Benchmark for NbRuB (Pmma)

Band gap. Calculations give 0.00 eV with r2SCAN and 0.00 eV with r²SCAN+rVV10. In the lab it is 0 eV (a metal, no gap).

Debye temperature. Calculations give 572 K with r2SCAN. Experiment gives 468 K (from the low-temperature heat capacity).